First-principles data

| compound | space group | system | functional | remark | result | experiment |
|---|---|---|---|---|---|---|
| TaNbP2 | Pmm2 | - | DFT-PBEsol | - | average volume per atom 15.6 Å³/atom | - |
| BaVCr2O7 | Pmmn | - | PBE+U | - | maximum site-projected spin moment 2.100 μB | - |
| Zn4GeSiO8 | P3m1 | - | DFT (LDA) | - | electron effective mass 0.29 m0 | - |
| Li5HfP3 | C2/c | - | rSCAN | - | computed minimum vertical band gap 1.342 eV | - |
| CuAu-type InGaAs2 | - | - | SCAN | doubtful: it includes the strain energy of another functional's geometry | E_f -0.33 eV/atom | - |
| PbCdSe2 | R3m | - | DFT-PBEsol | - | E_f -0.39 eV/atom | - |
| MgHgTe2 | Imma | - | PET-MAD-S 1.6 (machine-learned potential) | - | average volume per atom 27.7 Å³/atom | - |
| Nb2C | P-3m1 | uniaxially strained by -0.75% along [11-20] | DFT-PBE | - | unit cell dimension a 3.134 Å; cell parameter along the c axis 4.985 Å; ρ_calc 7.789 g/cm^3; mean nearest-neighbour distance 2.189 Å; shortest C–X distance (X in the first shell) 2.189 Å; first-shell C bond distance (max.) 2.200 Å | unstrained Nb2C (Mo2C type, P-3m1): density = 7.85 g/cm³ (x-ray); unstrained Nb2C (Mo2C type, pseudohexagonal, P-3m1): a = 3.128, c = 4.974 Å |
| Ge2Sb2Te5 | P-1 | P-1 ordering, 50% unlike pairs | DFT-PBEsol | - | energy relative to the ordered Cm structure -5.567 meV/atom | - |
| Cu2SeSO8 | Amm2 | -3% biaxial strain in the (001) plane | DFT-PBE | - | computed electronic band gap 0.37 eV | - |
| Cs2LiInCl6 | R-3m | -0.8% (0001) biaxial strain | HSE06@PBE | - | computed minimum vertical band gap 4.742 eV | - |
| In2GaAl2Sb5 | Cm | -4.5% (001) biaxial strain | DFT-r2SCAN | - | unit cell dimension a 14.14 Å; length of lattice vector b 4.266 Å; cell parameter along the c axis 11.05 Å; ρ_calc 5.352 g/cm^3; mean nearest-neighbour distance 2.649 Å; shortest Al–X distance (X in the first shell) 2.609 Å | - |
| wurtzite SiGe | P63mc | uniaxially strained by -1.2% along [11-20] | WC | - | computed minimum vertical band gap 0.404 eV | - |
| Sc3Al2N5 | R-3m | -4.5% biaxial strain in the (0001) plane | DFT-PBE | - | unit cell dimension a 2.941 Å; cell parameter along the c axis 38.27 Å; ρ_calc 4.498 g/cm^3; mean nearest-neighbour distance 2.109 Å; shortest Al–X distance (X in the first shell) 2.043 Å; first-shell Al bond distance (max.) 2.065 Å | - |
| InBiCr2O6 | R3 | - | DFT-HSE06 | - | computed electronic band gap 2.86 eV | - |
| Ge3Si3N8 | R-3m | - | PET-OMAD-S+D3(BJ) (machine-learned potential) | without LO-TO splitting | highest Γ-point phonon frequency 923 cm⁻¹ | - |
| PtSi | Pm-3m | - | DFT-r2SCAN | - | average volume per atom 14.2 Å³/atom | PtSi (Pnma): volume = 14.79 Å³/atom (diffraction) |
| Ag2AuSn | Pmm2 | - | SevenNet-0 (machine-learned potential) | - | lowest Γ-point phonon frequency excluding acoustic modes (imaginary reported as negative) 29.41 cm⁻¹ | - |
| Zn3S2Se | P3m1 | - | DFT-PBE | without LO-TO splitting | highest Γ-point phonon frequency 318 cm⁻¹ | - |
| C | - | nanosheet, uniaxial Δa/a0 = +3% at fixed transverse dimensions, with a the shortest lattice vector | PET-MAD-S 1.6 (machine-learned potential) | - | lowest Γ-point phonon frequency excluding acoustic modes (imaginary reported as negative) 816.9 cm⁻¹ | - |
| TiZr3O8 | Pmmm | - | vdW-DF-cx | - | computed minimum vertical band gap 1.815 eV | - |
| CdAlTlTe4 | I-4 | - | LDA (VWN) | - | computed minimum vertical band gap 0.538 eV | - |
| Mn3WP2As2 | Pm | +3.6% (001) biaxial strain | DFT-r2SCAN | - | net magnetization 0.92 μB/atom | - |
| Na2GeWSe6 | R3 | - | DFT-PBEsol | - | E_f -0.43 eV/atom | - |
| Hf2WMoSi8 | Cmm2 | - | DFT-r2SCAN | - | computed electronic band gap 0.00 eV | - |
| Au2CuSn3 | C2/m | - | DFT-PBEsol | - | E_f -0.17 eV/atom | - |
| FeCoNi2B4 | Pm | - | DFT-PBEsol | doubtful: it includes the strain energy of another functional's geometry | E_f -0.39 eV/atom | - |
| WZ AlAs | - | +3.6% (10-10) biaxial strain | GW (G₀W₀@PBE) | - | computed minimum vertical band gap 1.884 eV | unstrained AlAs (F-43m): smallest direct gap = 3.02 eV |
| Ge2Ga2Te5 | P-3m1 | +2.4% (0001) biaxial strain | rev-vdW-DF2 | - | direction-averaged in-plane stress σip (positive for tension) 1.515 GPa | - |
| MgHg2ZnS4 | Pmm2 | - | HSE06@PBE | - | computed electronic band gap 1.61 eV | - |
| WMoS4 | P-6m2 | uniaxially strained by +1% along [0001] | GFN1-xTB (tight binding) | doubtful: it relaxed to a cell whose proportions differ from the given one's by over 8%; without LO-TO splitting | highest Γ-point phonon frequency 444 cm⁻¹ | - |
| Fe4Pd | I4/mmm | - | PET-OMat-S (machine-learned potential) | - | K0 169 GPa | - |